Calculated properties

Task: estimate the DFT-HSE06 result for CaAu2O4 in I41/a, No. 88.
Answer: calculated Eg^dir 3.45 eV, density 9.07 g/cc and energy relative to competing phases -156 meV atom⁻¹

Q: What does DFT-HSE06 give for LiCuIn2S4 in I-4?
A: The calculated Eg^dir is 2.00 eV and the calculated fundamental gap including spin–orbit effects is 1.99 eV.

Q: What does DFT-HSE06 give for molybdenum sulfoselenide in P-3m1, No. 164?
A: The calculated Eg^dir is 1.99 eV and the calculated fundamental gap including spin–orbit effects is 1.30 eV.
When MoSeS (Janus 1H monolayer, P3m1) is measured, the optical gap is 1.75 eV (monolayer, 77 K, photoluminescence).

Task: estimate the DFT-HSE06 result for Ba2SnS4 in P21/c.
Answer: calculated Eg^dir 3.02 eV and calculated fundamental gap including spin–orbit effects 3.01 eV

Task: estimate the DFT-HSE06 result for cobaltous thiocyanate in C2/m, No. 12.
Answer: calculated Eg^dir 1.90 eV
In the lab, it shows a band gap of 3.2 eV (powder, diffuse reflectance).

Task: estimate the HSE06+D3 result for wurtzite-stannite Cu2CdGeS4 in Pmn21.
Answer: calculated Eg^dir 1.87 eV, calculated fundamental gap including spin–orbit effects 1.87 eV, density 4.74 g/cc and energy relative to competing phases -19 meV atom⁻¹
Experimentally, it has a band gap of 2.05 eV (orthorhombic wurtzite-like, quoted from earlier experiment) and a density of 4.6 g/cm³ (orthorhombic, calculated from X-ray cell).

Q: What does DFT-HSE06 give for PbGa4O7 in Pmn21, No. 31?
A: The calculated Eg^dir is 5.01 eV.

Q: What does DFT-HSE06 give for Cd2Ta2O7 in Fd-3m?
A: The calculated Eg^dir is 4.11 eV, the density is 8.27 g/cc and the energy relative to competing phases is -24 meV atom⁻¹.

Task: estimate the DFT-HSE06 result for cadmium oxyorthosilicate in P4/nmm, No. 129.
Answer: calculated Eg^dir 2.55 eV and calculated fundamental gap including spin–orbit effects 2.54 eV

Task: estimate the DFT-HSE06 result for Sr2InOsO6 in P21/c.
Answer: calculated Eg^dir 2.54 eV

Task: estimate the DFT-HSE06 result for Ag2CdGeS4 in Pmn21.
Answer: calculated Eg^dir 1.79 eV
When Ag2CdGeS4 (Pna21) is measured, the optical gap is 2.32 eV (at an unstated temperature, by diffuse reflectance spectroscopy).

Task: estimate the DFT-HSE06 result for CuPt2Se4 in P2/m, No. 10.
Answer: calculated Eg^dir 0.79 eV and calculated fundamental gap including spin–orbit effects 0.46 eV